Calculated properties

compound & space group & case & method & remark & result & measured \\
\hline
Sn6Se2Te3S & C2 & - & r²SCAN & doubtful: the cells may differ in a second way, such as a distortion that only some of them made, so their differences needn't come from the stated change & crystal density 5.896 g/cm³; average nearest-neighbor distance ⟨d_NN⟩ 2.871 Å & - \\
CsTlPdS2 & Cm & - & HSEsol & - & maximum zone-centre phonon frequency ω_max of the modelled cell 344.6 cm^-1 & - \\
BaMn2Ge2 & I4/mmm & - & PBEsol & - & unit-cell parameter a 4.023 Å; lattice constant c 12.46 Å; crystal density 6.465 g/cm³; average nearest-neighbor distance ⟨d_NN⟩ 2.591 Å; average nearest-neighbor distance around Ge (CN = 4) 2.395 Å & a = 4.47, c = 10.99 Å \\
YMoB4 & P6/mmm & - & PBEsol & - & product of resistivity and electron mean free path in the ab plane 8.996 10⁻¹⁶ Ω m²; c-axis resistivity scaling figure of merit (ρ_0λ) 14.90 10⁻¹⁶ Ω m²; Poisson's ratio ν_H in the Hill approximation 0.165; longitudinal sound speed in the polycrystalline material 8.952 km s⁻¹; polycrystalline transverse sound velocity 5.671 km s⁻¹; Debye temperature derived from elastic moduli 865.4 K & - \\
TaTi2SiC4 & P3m1 & at 4.5 GPa & HSE12s & - & cell volume per atom 12 A^3/atom & - \\
Al3PSb2 & Imm2 & +1.5% biaxial strain in the (001) plane & r²SCAN & - & cell volume per atom 27 A^3/atom & - \\
Ba2CaLaSb2 & P-4m2 & on the lattice of Ba2CaScSb2 & PBEsol & - & lowest Γ-point phonon frequency excluding acoustic modes (imaginary reported as negative) 34.11 cm^-1 & - \\
Hf4Pd & I4/mmm & - & OFR2 & - & average DOS within approximately ±0.2 eV of the Fermi level 1.027 states/eV per atom & - \\
V4Co4SiGe3 & P-43m & at 16 GPa & r²SCAN & - & cell volume per atom 13 A^3/atom & - \\
Ga2GeSe & I-42d & - & r²SCAN & - & cell volume per atom 24 A^3/atom & - \\
Sn9Si & R3m & +3% biaxial strain in the (0001) plane & PET-MAD-S 1.6 (machine-learned potential) & - & lowest Γ-point phonon frequency excluding acoustic modes (imaginary reported as negative) 26.96 cm^-1 & - \\
Mg3HgS2Se2 & Pmm2 & - & HSEsol+SOC & - & calculated bandgap 2.3 eV & - \\
SrZrO2Te & P4mm & - & r²SCAN & - & lowest Γ-point phonon frequency excluding acoustic modes (imaginary reported as negative) 90.35 cm^-1; κ_L along the c axis at 300 K 5.396 W m-1 K-1 & - \\
NbMoNiAl & F-43m & - & PET-OMat-S (machine-learned potential) & - & longitudinal sound speed in the polycrystalline material 5.792 km s⁻¹; polycrystalline transverse sound velocity 2.809 km s⁻¹; Debye temperature derived from elastic moduli 381.1 K & - \\
MgAgGaTe3 & Cm & - & BLYP+SOC & doubtful: it includes the strain energy of another functional's geometry & E_f -0.5 eV per atom & - \\
Mg3Te2S & Cc & +1.5% biaxial strain in the (001) plane & PBEsol & - & calculated bandgap 2.1 eV & - \\
YGeS & P4/nmm & - & r²SCAN & - & bulk resistivity at room temperature 28 uOhm cm & - \\
Fe8Co2AlSn & I4/mmm & - & PBEsol & - & lowest Γ-point phonon frequency excluding acoustic modes (imaginary reported as negative) 126.5 cm^-1 & - \\
Pb6S5Se & C2/m & - & r²SCAN & - & E_f -0.7 eV per atom & - \\
Co3Al2Ge2 & Immm & -1% biaxial strain in the (100) plane & r²SCAN & - & maximum distance from Al to its first-shell neighbors 2.962 Å; strain component in the direction normal to (100) 0.730 % & - \\
Sc2ZrAlN & P4/mmm & - & PBEsol & - & average DOS within approximately ±0.2 eV of the Fermi level 0.492 states/eV per atom; Voigt–Reuss–Hill shear modulus 91.65 GPa; VRH-averaged elastic modulus E 222.6 GPa; elastic stiffness c11 254.7 GPa; elastic stiffness c12 55.72 GPa; elastic stiffness c13 65.66 GPa & - \\
MoTaC2 & P3m1 & - & MACE-MPA-0 (machine-learned potential) & - & cell volume per atom 12 A^3/atom & - \\
KBiF6 & P312 & - & MVS & - & calculated smallest valence-to-conduction band gap at the same k-point 4.680 eV & - \\
TaAlPt3 & Cmcm & - & OFR2 & - & E_f -0.8 eV per atom & - \\
SrCuSbF & P4/nmm & - & MS-PBEl & - & cell volume per atom 21 A^3/atom & - \\
Ca2MgB2O6 & C2/m & - & PBEsol & without LO-TO splitting & highest Γ-point phonon frequency 1299 cm^-1 & - \\
TiVC2 & P-6m2 & - & PET-OMAD-S (machine-learned potential) & - & B_0 221 GPa & - \\
Li4SrAs2 & R-3m & on the lattice of Li4SrP2 & HSE06 & - & calculated bandgap 1.4 eV & - \\
VMn2 & I4/mmm & - & BEEF-vdW & - & average DOS within approximately ±0.2 eV of the Fermi level 1.234 states/eV per atom; average band velocity magnitude at E_F 2.951 10⁵ m/s; Voigt–Reuss–Hill shear modulus 116.8 GPa; VRH-averaged elastic modulus E 303.0 GPa; elastic stiffness c11 444.0 GPa; elastic stiffness c12 155.2 GPa & - \\
Hf2Ti2CN3 & P4mm & - & PBEsol & without LO-TO splitting & highest Γ-point phonon frequency 665 cm^-1 & - \\
CsRb3I8 & Cm & - & r²SCAN & - & B_0 8 GPa & - \\
Cu3PTe4 & P-43m & - & r²SCAN & - & crystal density 5.909 g/cm³; average nearest-neighbor distance ⟨d_NN⟩ 2.547 Å; unit-cell parameter a 5.903 Å; average nearest-neighbor distance at the 4-coordinate Te site 2.557 Å & - \\